Computed values

Q: What does evGW0@PBEsol give for Mg3SSe2 in Immm?
A: The calculated direct gap E<sub>g</sub>,dir is 3.211 eV.

Task: estimate the DFT-PBEsol result for rhombohedral Ga1 O3 Ti1 in R-3, #148 (remark: without LO-TO splitting).
Answer: ω<sub>max</sub>(Γ) 638 cm-1

Q: What does DFT-PBEsol give for rock-salt GaN in Fm-3m (-1% biaxial strain in the (111) plane) (remark: without LO-TO splitting)?
A: The ω<sub>max</sub>(Γ) is 263 cm-1.
In the lab, unstrained GaN (F-43m) shows a highest zone-centre phonon of 552 cm⁻¹.

Q: What does DFT-PBEsol give for hexagonal As1 Ba1 Cu1 in P-6m2, #187 (on the lattice of BaPdAs)?
A: The softest optical mode frequency at q = 0 (negative if unstable) is 88.53 cm-1.

Task: estimate the Hartree-Fock result for tetragonal As1 B1 Si2 in I-42d, #122 (+1% biaxial strain in the (100) plane, other dimensions held).
Answer: total energy per atom referenced to zero strain 3.031 meV/atom and half-trace of the in-plane stress tensor (compression negative) 2.844 GPa

Q: What does DFT-PBEsol give for V2C in R-3m (on the lattice of Mo2C)?
A: The near-Fermi-level density of states (DOS, window half-width ≈ 0.2 eV) is 0.984 states/eV per atom, the average band velocity magnitude at E<sub>F</sub> is 1.992 10⁵ m/s, the Drude plasma energy ħω_p averaged over directions is 2.648 eV, the intraband plasma energy for polarisation parallel to the basal plane is 2.437 eV, the c-axis unscreened plasma energy is 3.026 eV and the direction-averaged resistivity scaling figure of merit (ρ<sub>0λ</sub>) is 14.49 10⁻¹⁶ Ω m².

Task: estimate the sX-LDA result for tetragonal Al1 F5 K2 in P4/mmm, #123.
Answer: calculated E<sub>gap</sub> 9.23 eV

Task: estimate the PET-OMat-S+D3(BJ) (machine-learned potential) result for LiZnN in F-43m (-1% uniaxial strain along [111]).
Answer: total energy per atom referenced to zero strain 0.601 meV/atom and σ (uniaxial, tension positive) -2.001 GPa